{"formula": "cubic ScN", "case": "(001)-oriented surface, 8.9 Å film", "xc": "PBEsol", "DOS near EF (about ±0.2 eV) [states/eV per atom]": 0.018}
{"formula": "orthorhombic Sn3SiO8", "sg": "Cmmm, orthorhombic", "case": "substitutional F impurity at the O site (FO) (next to 1 Si and 2 Sn), 1 in 16", "xc": "PBE", "remark": "doubtful", "ΔE_sub [eV]": 0.0}
{"formula": "trigonal HfOTe", "sg": "P3m1, trigonal", "case": "substitutional N impurity at the O site (NO), 25% N", "xc": "r2SCAN", "DOS near EF (about ±0.4 eV) [states/eV per atom]": 0.129}
{"formula": "PTaC2", "sg": "R3m", "xc": "r2SCAN+SOC", "DOS near EF (about ±0.2 eV) [states/eV per atom]": 0.617, "mean carrier speed at the Fermi energy [10⁵ m/s]": 2.708}
{"formula": "cubic CaCl2", "sg": "Fm-3m, cubic", "case": "(111)-oriented surface, 7.6 Å film", "xc": "PW91", "VBM depth below vacuum [eV]": 7.4}
{"formula": "monoclinic Mo4S7Se", "sg": "Cm, monoclinic", "xc": "r2SCAN+D3(BJ)", "formation enthalpy [eV/atom]": -1.0}
{"formula": "Sr4In2PN", "sg": "Amm2", "case": "(010) surface, 5.9 Å film", "xc": "PBE", "nearest-neighbor distance averaged over all atoms [Å]": 2.769, "slab thickness between the outermost nuclei [Å]": 4.491, "smallest interatomic separation [Å]": 2.382}
{"formula": "beta-Y2Si2O7", "sg": "C2/m, monoclinic", "case": "(110)-oriented surface, 16.3 Å film", "xc": "HSE06@PBE", "VBM depth below vacuum [eV]": 7.6}
{"formula": "orthorhombic C", "sg": "Fmmm, orthorhombic", "case": "free-standing 2D crystal, 3 layers", "xc": "LDA", "E_vac − EF [eV]": 4.5, "experiment": "C (P63/mmc): work function 4.8 eV (film, 7 layers, Kelvin probe force microscopy in ultra-high vacuum)"}
{"formula": "monoclinic Al7InP6As2", "sg": "C2, monoclinic", "xc": "PBE+rVV10L", "remark": "doubtful: it includes the strain energy of another functional's geometry", "mixing enthalpy with respect to I212121 In4P3As and I212121 Al4P3As [meV per atom]": 6.236}
{"formula": "orthorhombic Cs2SnBr2I4", "sg": "Imm2, orthorhombic", "case": "(110)-oriented surface, 13.2 Å film", "xc": "PBEsol", "electron affinity [eV]": 5.2}
{"formula": "monoclinic InGaAl2P4", "sg": "Pm, monoclinic", "xc": "MACE-MPA-0 (machine-learned potential)", "formation enthalpy [eV/atom]": -0.5}
{"formula": "orthorhombic Ga3Al2As5", "sg": "Imm2, orthorhombic", "case": "(100)-oriented surface, 4.1 Å film", "xc": "PET-OMAD-S+D3(BJ) (machine-learned potential)", "specific surface energy [J/m²]": 0.9}
{"formula": "orthorhombic Ta2O5", "sg": "Cmmm, orthorhombic", "case": "(010)-oriented surface, 6.5 Å film", "xc": "PBEsol", "VBM depth below vacuum [eV]": 5.6}
{"formula": "alpha-GaN", "case": "(10-10)-oriented surface, 11.0 Å film", "xc": "r2SCAN", "electron affinity [eV]": 3.9, "experiment": "electron affinity 4.06 eV ((10-10) face, scanning tunnelling spectroscopy in vacuum)"}
{"formula": "cubic Cd4TeSe3", "sg": "P-43m, cubic", "xc": "LDA", "Debye temperature from elastic wave velocities [K]": 177.8}